Computed values

- Mn2CoSn in F-43m, +2% biaxial strain parallel to (111): optB88-vdW (remark: doubtful: the run may have ended in a false, metastable or unconverged electronic or spin state) net magnetic moment 1.9 μB per atom [expt.: unstrained Mn2CoSn (F-43m): saturation moment per atom = 0.745 μB (polycrystal, 5 K, SQUID)]